KMg2Cd2P3 (R-3m) was studied in HSE, where its volume equals 24 Å³ per atom.

stannite Cu2HgSiTe4 (I-42m) was studied in PBE0+SOC, where its volume equals 28 Å³ per atom.

Tl3VSeS3 (R3m) was studied in r²SCAN+SOC, where its volume equals 28 Å³ per atom.

Within GGA-PBEsol, hexagonal cadmium monosulfide is found to have a volume of 25 Å³ per atom. Measurements on CdS (P63mc) find a volume of 25.12 Å³/atom (diffraction).